Computed values

WSSe (Pmma, orthorhombic), ultrathin sheet, 4-layer slab
functional: HSE12s
calculated lowest direct bandgap: 1.834 eV
m_h* (harmonic average over directions): 0.726 m0
lab value: WSSe (alloy, P63/mmc): optical gap 1.77 eV (1 layer, micro-photoluminescence peak)

Pb2Ti3O8 (C2/m, monoclinic), (1 1 0) surface, film thickness 16.0 Å
functional: HISS
calculated E_g: 4.07 eV

TaPt2S2Se4 (Cm, monoclinic)
functional: rVV10
enthalpy of formation: -0.52 eV atom⁻¹

VRh3 (Pm-3m, cubic), tin substitutional on vanadium (Sn_V), 1 out of 8
functional: GGA-PBEsol
density of states N(E) averaged over approximately E_F ± 0.4 eV: 0.739 states/eV per atom

Ta2RuN3 (P-62m, hexagonal), (10-10) surface, film thickness 8.9 Å
functional: GGA-PBEsol
E_surf: 3.29 J/m^2

SrZnC2N4 (P2_1/m, monoclinic), neutral vacant zinc site (Va_Zn), 32-atom simulation cell, with respect to the elemental phases
functional: r²SCAN
energy of formation: 4.79 eV

CaLa2Bi9 (P4/mmm, tetragonal)
functional: r²SCAN
density of states N(E) averaged over approximately E_F ± 0.4 eV: 0.539 states/eV per atom

Ge2ZrF8 (C2/m, monoclinic), ultrathin sheet, 3-layer slab
functional: DFT-LDA
valence band maximum below the vacuum level: 7.31 eV

MgYPd5As2 (P4/mmm, tetragonal)
functional: GGA-PBEsol
calculated E_g: 0.00 eV

SrMg8Zn4 (C2/m, monoclinic)
functional: DFT-LDA
remark: doubtful
density of states N(E) averaged over approximately E_F ± 0.4 eV: 0.391 states/eV per atom

ScHfTi6 (Amm2)
functional: MACE-MPA-0 (machine-learned potential)
enthalpy of formation: 0.05 eV atom⁻¹

KGeTe3 (P-1, triclinic)
functional: HSE
cell volume per atom: 37.8 Å³/atom

ZrCrAlC (P-6m2, hexagonal), (11-20) surface, film thickness 7.7 Å
functional: GGA-PBEsol
E_surf: 1.97 J/m^2

anti-K2NiF4-type Sr4Sb2O
functional: r²SCAN
m_h* (harmonic average over directions): 0.316 m0

Cs2AsBr5 (I4mm, tetragonal), neutral vacant bromine site (Va_Br) (site 2 of 2), 32-atom host supercell
functional: evGW@r2SCAN
calculated max. energy gap near E_F: 4.033 eV
calculated E_gap (HOMO-LUMO): 4.033 eV

LiHfRhPb (F-43m, cubic)
functional: GGA-PBEsol
cell volume per atom: 16.8 Å³/atom

In2Ga2S3Se (Cm, monoclinic), ultrathin sheet, 1-layer slab
functional: SCAN
remark: doubtful
E_vac − E_CBM: 4.21 eV

Cs2TlCl5 (I4mm, tetragonal), (1 0 0) surface, film thickness 7.7 Å
functional: HSE
valence band maximum below the vacuum level: 8.01 eV

L12 AuCu3 (Pm-3m), (311) surface, 5.6 Å film
functional: HSE
calculated E_g: 0.00 eV
lab value: bulk AuCu3 (Pm-3m): band gap 0 eV (a metal, no gap)

Ag7Al (I4/mmm)
functional: HSEsol
density of states N(E) averaged over approximately E_F ± 0.2 eV: 0.233 states/eV per atom

Ba2LaTaO6 (R-3, rhombohedral), strontium substitutional on lanthanum (Sr_La), 1 out of 4
functional: r²SCAN
a-axis lattice constant: 6.166 Å
unit-cell parameter c: 14.80 Å
mean dopant-site bond length (CN = 6): 2.431 Å
volume change per atom: 0.237 %

GdFe2 (Fd-3m, cubic), neutral vacant gadolinium site (Va_Gd), 24-atom host supercell, Fe-rich regime
functional: GGA-PBEsol
energy of formation: 2.13 eV

Cd3Hg2Se4Te (P1, triclinic), aluminum substitutional on mercury (Al_Hg) (next to 2 Se and 2 Te), 1 out of 6
functional: HSE
energy of substitution: -0.44 eV

CaRh2 (Fd-3m, cubic), magnesium substitutional on calcium (Mg_Ca), 1 out of 8
functional: GGA-PBEsol
density of states N(E) averaged over approximately E_F ± 0.4 eV: 0.991 states/eV per atom

Pd2GeO6 (C2/m, monoclinic)
functional: HLE16
conduction-band effective mass: 1.27 m0

Ba4AgAuO4F2 (C2/m, monoclinic)
functional: r²SCAN
G_H: 12.26 GPa
E_VRH: 33.95 GPa
mixing enthalpy with respect to R-3m Ba2AuO2F and R-3m Ba2AgO2F: 0.359 meV atom⁻¹
ν_H: 0.385
aggregate compressional wave velocity V_P: 3.333 km/s
transverse elastic wave velocity in the polycrystal: 1.443 km/s

SnGePt2O8 (Immm)
functional: AM05
highest Γ-point phonon frequency of the simulation cell: 780.5 cm-1

HgZn3S4 (Pmn2_1, orthorhombic)
functional: optB86b-vdW+U
calculated max. energy gap near E_F: 1.461 eV
calculated E_gap (HOMO-LUMO): 1.461 eV

Cd3HgS3Se (Cm, monoclinic), (0 1 0) surface, film thickness 6.3 Å
functional: r²SCAN
E_surf: 0.36 J/m^2

UNi4In (F-43m, cubic), cadmium substitutional on indium (Cd_In), 1 out of 4
functional: OFR2
highest spin moment of any atom: 0.738 μB

Ca3PdNi (P21/m), (010) surface, 8.3 Å film
functional: GGA-PBEsol
E_surf: 0.87 J/m^2

Sr2SnS3 (C2/c, monoclinic)
functional: SevenNet-l3i5 (machine-learned potential)
cell volume per atom: 27.3 Å³/atom